Simulation summary

Y3Pd2 (P4/mbm) by r²SCAN+rVV10 → mass density 6.70 g cm⁻³, decomposition energy ΔEd (compound minus competing phases) 22 meV per atom, cohesive energy (E_coh) 5.09 eV per atom, density of states at the Fermi energy 0.69 per eV per atom
AlHg2CuSe4 (I-4) by r²SCANh → formation energy per atom -0.55 eV per atom
TiTeSe (P3m1) by r²SCAN+D4 → bulk modulus K 30 GPa
IrSnTe (P21/c) by HSE06, with r²SCAN's spin-orbit correction → calculated photodiode Eg 0.43 eV
InLa2Te (R-3m) by DFT (r2SCAN) → direction-averaged CLTE at 300 K (full QHA with r2SCAN) 11.4 ppm/K, proportion of the positive part of the thermal expansion coefficient α at 300 K cancelled by phonons with Grüneisen parameter γ < 0, from the r2SCAN functional 5 %
Zn5TeSe4 (I-4) by r²SCANh → total magnetic moment per atom 0.00 μB per atom
langbeinite-type W3Mg2Cs2O12 by DFT (r2SCAN) → mean atomic volume 17.1 Å^3/atom [experimental value: volume = 16.94 Å³/atom (296 K, diffraction)]
Bi2Pd4Ba (0 0 1) (I4/mcm) by DFT (r2SCAN) → specific surface energy 0.78 J m-2
NbNa5O5 (C2/c) by DFT (r2SCAN) → calculated VBM–CBM gap 3.14 eV
Ga3Zn2Nd2 (Cmcm) by DFT (r2SCAN) (remark: 4f moments left out) → total magnetic moment per atom 0.00 μB per atom
Mg2In2SeS4 (P-3m1) by vdW-DF3-opt2 → mean atomic volume 23.1 Å^3/atom
Gd7Ti8O26 (P1) by HSE06, on the structure from r²SCAN+U → ε∞ 4.57